DFT-LDA gives Ta2WNbSe8 (P3m1) (remark: doubtful) a DOS near E$_F$ (about ±0.4 eV) of 0.540 states/eV per atom. AM05 predicts that Ni$_4$InBi (P-6m2, hexagonal) (at 8 GPa) has a cell volume per atom of 13.4 Å³ per atom. r2SCAN meta-GGA gives ScB5P (P4mm) a computed electronic band gap of 0.00 eV. DFT-LDA gives In2Ga2P3As (Pmm2) a m$_h$* (harmonic average over directions) of 0.107 mₑ. DFT-LDA predicts that Si8C7Ge (P3m1) has a DOS near E$_F$ (about ±0.4 eV) of 0.119 states/eV per atom. DFT (PBE) gives Co$_2$AlNi (P-6m2, hexagonal) a magnetization M of 0.85 Bohr magnetons per atom. DFT (PBEsol) predicts that L12 Pd$_3$Fe (+1.2% biaxial strain in the (001) plane) has a magnetization M of 1.07 Bohr magnetons per atom. In experiments on unstrained Pd3Fe (Cu3Au type, Pm-3m), the saturation moment per atom is 1.1 μB (polycrystal, atomically ordered, extrapolated to 0 K, magnetisation). MACE-MPA-0 (machine-learned potential) predicts that TaWCo$_6$ (P-6m2, hexagonal) (remark: without LO-TO splitting) has a top zone-centre optical mode of 266 cm⁻¹. LAK predicts that GaAlBN$_3$ (P3m1, trigonal) has a computed smallest direct gap of 4.000 eV. r2SCAN meta-GGA predicts that Cs$_3$ZnBr$_5$ (I4/mcm, tetragonal) (-4.5% biaxial strain in the (001) plane) has a length of lattice vector a of 9.237 Å, a unit-cell parameter c of 15.94 Å, a ρ of 4.217 g/cm³, a mean NN distance of 2.927 Å, a d$_{min}$(Br–first shell) of 2.411 Å and a d$_{max}$ from Br to its first coordination shell of 3.986 Å. Measurements on unstrained Cs3ZnBr5 (I4/mcm) find a = 9.633, c = 15.141 Å (X-ray diffraction). DFT (PBE) predicts that TaRuIrCo (Pmmm) (+3.6% uniaxial strain along [010]) has a DOS near E$_F$ (about ±0.2 eV) of 0.897 states/eV per atom, a ⟨v$_F$⟩ of 3.712 10⁵ m/s, an E$_{strained}$ − E$_{unstrained}$ of 15.52 meV per atom and an axial stress under uniaxial loading (tensile positive) of 9.706 GPa. DFT (PBEsol) gives Ga$_2$AlP$_3$ (P3m1, trigonal) (+2.4% biaxial strain in the (0001) plane) an E$_{strained}$ − E$_{unstrained}$ of 13.45 meV per atom and a ⟨σ$_∥$⟩ (tension positive) of 4.276 GPa. PET-OMat-S (machine-learned potential) gives tau-MnAl (P4/mmm) an arithmetic mean of the Voigt and Reuss shear moduli of 90.99 GPa, a Young's modulus (Voigt–Reuss–Hill average) of 224.2 GPa, an elastic stiffness coefficient c$_{11}$ of 299.5 GPa, an elastic stiffness coefficient c$_{12}$ of 49.72 GPa, an elastic stiffness coefficient c$_{13}$ of 92.12 GPa and an elastic stiffness coefficient c$_{33}$ of 197.4 GPa. r2SCAN meta-GGA gives CsInNb$_2$O$_7$ (P4/mmm, tetragonal) (remark: doubtful) a m$_h$* (harmonic average over directions) of 2.432 mₑ. DFT (PBE) gives Ag3Co3Sn2 (R3m) (spins ferromagnetic) a magnetization M of 0.34 Bohr magnetons per atom. vdW-DF-cx gives K$_3$LaCl$_6$ (Fm-3m, cubic) a formation energy of -2.29 eV/atom.